DFT results

monoclinic MgZnO2 in Cm (+2% (010) biaxial strain) was studied in GLLB-SC, where its directionally averaged hole effective mass (harmonic mean) equals 1.192 m_e.

MgMn5S3Se3 in P3m1 (+1.5% biaxial strain in the (10-10) plane) was studied in MACE-MPA-0 (machine-learned potential), where its E_strain equals 1.921 meV/atom and its mean in-plane stress σ_∥ (positive = tensile) equals 0.847 GPa.

Cu2InGaSe4 in I-42m was studied in PBE, where its average volume per atom equals 24.1 Å³ per atom.

Ge2Sc2Se2Te3 in Cm was studied in PBEsol, where its directionally averaged hole effective mass (harmonic mean) equals 0.223 m_e.

Within SevenNet-l3i5 (machine-learned potential), hexagonal RhCu in P-6m2 is found to have a VRH shear modulus G of 61.00 GPa, an E_VRH of 165.9 GPa, a stiffness matrix element C11 of 306.1 GPa, a stiffness matrix element C12 of 179.7 GPa, a stiffness matrix element C13 of 127.7 GPa and a stiffness matrix element C33 of 302.9 GPa.

TiWAl in P-6m2 (at 7.5 GPa) was studied in r2SCAN, where its D(E_F) equals 0.391 states/eV per atom and its mean Fermi speed equals 5.535 10⁵ m/s.

Within RPBE, monoclinic InYAlN3 in P21 (remark: doubtful) is found to have a directionally averaged hole effective mass (harmonic mean) of 1.947 m_e.

When unstrained TiO2 (P42/mnm) is measured, the volume is 10.38 Å³/atom (diffraction). bronze-phase titania (-1.5% (001) biaxial strain) was studied in SevenNet-l3i5 (machine-learned potential), where its average volume per atom equals 12.0 Å³ per atom.

trigonal CdZn3S2Se2 in P3m1 (-3.6% (0001) biaxial strain) was studied in PBE, where its directionally averaged hole effective mass (harmonic mean) equals 0.309 m_e, its E_strain equals 22.83 meV/atom and its mean in-plane stress σ_∥ (positive = tensile) equals -4.401 GPa.

Within PBE, tetragonal Ge3Sn in P-4m2 is found to have a near-Fermi-level density of states (DOS, window half-width ≈ 0.2 eV) of 0.064 states/eV per atom.

palmierite-type Ba3Nb2O8 in R-3m was studied in PBEsol, where its calculated energy gap equals 4.50 eV.

In experiments on SrTiO3 (Pm-3m), the band gap is 3.2 eV (bulk). Within HSE06, SrTiO3 in Imma is found to have a calculated energy gap of 3.29 eV.

As measured, HgSe (phase not stated) has a static permittivity of 25.6 (298 K, at 10 kHz to 1 MHz). cinnabar-type mercuric selenide in P3121 was studied in PBEsol (remark: doubtful), where its static dielectric constant κ equals 32.0.

Within r²SCAN+rVV10, a free-standing 2D crystal of boron monophosphide is found to have an E_vac − E_CBM of 4.16 eV.

orthorhombic SrMn3Fe4O12 in Immm was studied in PBE+U, where its length of lattice vector a equals 7.499 Å, its b-axis length equals 7.554 Å and its cell parameter along the c axis equals 7.581 Å.

Measurements on BN (hexagonal (h-BN), P63/mmc) find a smallest direct gap of 6.4 eV (film, 300 K, photocurrent spectroscopy). Within PBE, zinc-blende boron nitride is found to have a calculated min. direct gap of 8.855 eV.

In the lab, unstrained InP3O9 (phase not stated) shows a band gap of 5.6 eV. monoclinic indium metaphosphate in Cc (+0.8% (001) biaxial strain) was studied in PBE0@PBE, where its calculated energy gap equals 7.00 eV.

zinc-blende zirconium monocarbide in F-43m was studied in revPBE, where its calculated energy gap equals 0.51 eV.

Li2PtF6 in P42/mnm (+3% biaxial strain in the (001) plane) was studied in PBEsol, where its lattice strain perpendicular to the (001) planes equals -1.633 %.

orthorhombic LaLuAl2O6 in Pmma (under biaxial strain of -3.6% in the (010) plane, other dimensions fixed) was studied in PBE, where its E_strain equals 45.50 meV/atom and its mean in-plane stress σ_∥ (positive = tensile) equals -20.24 GPa.

monoclinic NiIn2F8 in P21/c was studied in PBE+U, where its length of lattice vector a equals 5.944 Å, its b-axis length equals 4.464 Å, its cell parameter along the c axis equals 12.00 Å and its lattice parameter β (conventional cell) equals 109.0 degrees.

Measurements on unstrained NaNbS2 (P63/mmc) find a volume of 17.81 Å³/atom (diffraction). NaNbS2 in P63/mmc (-2.25% biaxial strain in the (0001) plane) was studied in revPBE, where its average volume per atom equals 18.0 Å³ per atom.

Within rigid-ion Morse (force field), orthorhombic ZrSi3O8 in Fmm2 is found to have an average volume per atom of 21.2 Å³ per atom.

In experiments on In (I4/mmm), the volume is 26.02 Å³/atom (diffraction). Within PET-OMat-S (machine-learned potential), In in Fm-3m is found to have an average volume per atom of 27.5 Å³ per atom.